alpha-TeO2; r2SCAN+D3(BJ) (remark: without LO-TO splitting); top zone-centre optical mode 779 cm^-1 [experiment: highest zone-centre phonon 784 cm⁻¹ (alpha-TeO2 tetragonal, single crystal, polarized Raman)]
tetragonal zirconium nickel copper silicide ZrNiCuSi2 (I-4m2), under uniaxial strain of +2.4% in the [100] direction, other dimensions fixed; PBEsol (remark: without LO-TO splitting); top zone-centre optical mode 495 cm^-1
orthorhombic cadmium aluminum oxide Cd2Al2O5 (Ima2); PBEsol (remark: without LO-TO splitting); top zone-centre optical mode 794 cm^-1
hexagonal copper cadmium arsenide CuCdAs (P63mc); PBEsol (remark: without LO-TO splitting); top zone-centre optical mode 205 cm^-1
rhombohedral zinc hafnium tin oxide Zn2HfSnO6 (R3); HSE06 (remark: without LO-TO splitting); top zone-centre optical mode 665 cm^-1
monoclinic Lu6P3TeSe2 (C2/m); PET-MAD-S 1.6 (machine-learned potential) (remark: without LO-TO splitting); top zone-centre optical mode 333 cm^-1
monoclinic scandium niobium oxide ScNbO4 (C2/m); MACE-MPA-0 (machine-learned potential) (remark: without LO-TO splitting); top zone-centre optical mode 839 cm^-1
CdLaYAl (F-43m), on the lattice of MgLaYAl; HSE06 (remark: without LO-TO splitting); top zone-centre optical mode 203 cm^-1
Sr3AlO (Pm-3m), on the lattice of Sr3InO; SevenNet-l3i5 (machine-learned potential) (remark: without LO-TO splitting); top zone-centre optical mode 229 cm^-1
CaPtAuIn (R3m); SevenNet-l3i5 (machine-learned potential) (remark: without LO-TO splitting); top zone-centre optical mode 194 cm^-1
Ag2CdGeSeTe3 (Cm); MACE-MPA-0 (machine-learned potential) (remark: without LO-TO splitting); top zone-centre optical mode 201 cm^-1
cubic copper oxide Cu2O (Pn-3m), +3% [110]/[001] shear strain; HSE06 (remark: without LO-TO splitting); top zone-centre optical mode 630 cm^-1 [experiment: unstrained Cu2O (cuprite, Pn-3m): highest zone-centre phonon 605 cm⁻¹ (single crystal, infrared reflectance with Kramers-Kronig transformation)]
monoclinic AsSeCl (C2/m), under 2 GPa pressure; r2SCAN+D3(BJ) (remark: without LO-TO splitting); top zone-centre optical mode 286 cm^-1
cubic iron gallium germanide FeGaGe (F-43m); LDA (remark: without LO-TO splitting); top zone-centre optical mode 230 cm^-1
monoclinic scandium bismuth oxide ScBiO3 (Cc), (100) plane strained biaxially by -1.5%; r²SCAN (remark: without LO-TO splitting); top zone-centre optical mode 677 cm^-1
orthorhombic Ta-Pd compound TaPd2 (Immm); PET-OMAD-S (machine-learned potential) (remark: without LO-TO splitting); top zone-centre optical mode 205 cm^-1
cubic Ti-Nb-Mo-Ir compound TiNbMoIr (F-43m); BEEF-vdW (remark: without LO-TO splitting); top zone-centre optical mode 242 cm^-1
tetragonal sodium barium strontium arsenide Na2BaSrAs2 (P-4m2); PBEsol+D3 (remark: without LO-TO splitting); top zone-centre optical mode 176 cm^-1
tetragonal Sr-Mg-Ga compound SrMgGa3 (I-4m2); HSE12 (remark: without LO-TO splitting); top zone-centre optical mode 247 cm^-1
monoclinic tin silicide SnSi3 (Cm); r²SCAN (remark: without LO-TO splitting); top zone-centre optical mode 489 cm^-1
trigonal In3AlAs2Sb2 (P3m1), under 6 GPa pressure; PBEsol (remark: without LO-TO splitting); top zone-centre optical mode 357 cm^-1
cubic Zr-Cu-Ga compound ZrCu2Ga (Fm-3m); SevenNet-0 (machine-learned potential) (remark: without LO-TO splitting); top zone-centre optical mode 175 cm^-1
rhombohedral lead calcium sulfide PbCaS2 (R-3m); PET-OMat-S (machine-learned potential) (remark: without LO-TO splitting); top zone-centre optical mode 240 cm^-1
Al4N3P (Pm), +1.5% biaxial strain in the (001) plane; HSE06 (remark: without LO-TO splitting); top zone-centre optical mode 719 cm^-1
Mo2WAl9 (Fmmm); PBEsol (remark: without LO-TO splitting); top zone-centre optical mode 420 cm^-1
orthorhombic rubidium platinum selenide Rb2PtSe2 (Immm), +3.6% biaxial strain parallel to (100), zero out-of-plane strain; HSE06 (remark: without LO-TO splitting); top zone-centre optical mode 215 cm^-1
RbHgBiF6 (P312); PBEsol (remark: without LO-TO splitting); top zone-centre optical mode 407 cm^-1
BaPbLu4O8 (Amm2), -1.5% biaxial strain in the (001) plane; PBEsol (remark: without LO-TO splitting); top zone-centre optical mode 593 cm^-1
rhombohedral In2Al3N3P2 (R3m), in the Ga2Al3N3P2 lattice; r²SCAN (remark: without LO-TO splitting); top zone-centre optical mode 815 cm^-1
tetragonal barium cobalt carbide BaCo2C2 (I4/mmm); r²SCAN (remark: without LO-TO splitting); top zone-centre optical mode 626 cm^-1
monoclinic calcium vanadium oxide Ca3VO4 (P2/c); HSE06 (remark: without LO-TO splitting); top zone-centre optical mode 510 cm^-1
ilmenite ZnSnO3; PBEsol (remark: without LO-TO splitting); top zone-centre optical mode 607 cm^-1